DFT results

Zr<sub>24</sub>W<sub>7</sub>MoN<sub>48</sub> (Cm, No. 8)
functional: r2SCAN
volume: 12.5 Å³ per atom

Ca<sub>2</sub>AgGe<sub>2</sub> (C2/m, No. 12)
functional: r2SCAN
volume: 22.9 Å³ per atom

Cu<sub>8</sub>GeSe<sub>6</sub> (Pmn2<sub>1</sub>, No. 31)
functional: HSE06
volume: 18.6 Å³ per atom

ZnRh2O4 (Fd-3m)
functional: r²SCAN+rVV10
volume: 10.9 Å³ per atom
experimental value: volume 11.12 Å³/atom (diffraction)

ScPt8 (I4/mmm)
functional: r²SCAN+rVV10
volume: 15.3 Å³ per atom

Rb2Ti2Se5 (C2/m)
functional: r²SCAN+rVV10
volume: 31.4 Å³ per atom

Li2MgZnN2 (R3m)
functional: HSE06
volume: 9.9 Å³ per atom

GaSbO4 (Cmmm)
functional: r2SCAN
volume: 10.8 Å³ per atom

PrHgSn<sub>2</sub> (P4/mmm, No. 123)
functional: r²SCAN+rVV10
volume: 25.8 Å³ per atom

TaPd6Zn (P4/mmm)
functional: r2SCAN
volume: 14.9 Å³ per atom

Y<sub>3</sub>N<sub>2</sub> (C2/m, No. 12)
functional: r²SCAN+rVV10
volume: 18.1 Å³ per atom

V<sub>2</sub>PdC (P6<sub>3</sub>/mmc, No. 194)
functional: r2SCAN
volume: 11.7 Å³ per atom